Simulation summary

Crystal  Space group  Theory  Mean atomic volume [Å^3/atom]  expt.
pyrochlore silver metaantimonate  -  r2SCAN meta-GGA  13.5  volume 13.44 Å³/atom (298 K, diffraction)
LaAu2Ge2  I4/mmm  DFT (PBEsol)  20.4  -
Fe3Al2Si4  Cmcm  revPBE+D3  11.9  volume 12.81 Å³/atom (293 K, diffraction)
V2CAs  P63/mmc  r²SCAN+rVV10  11.7  -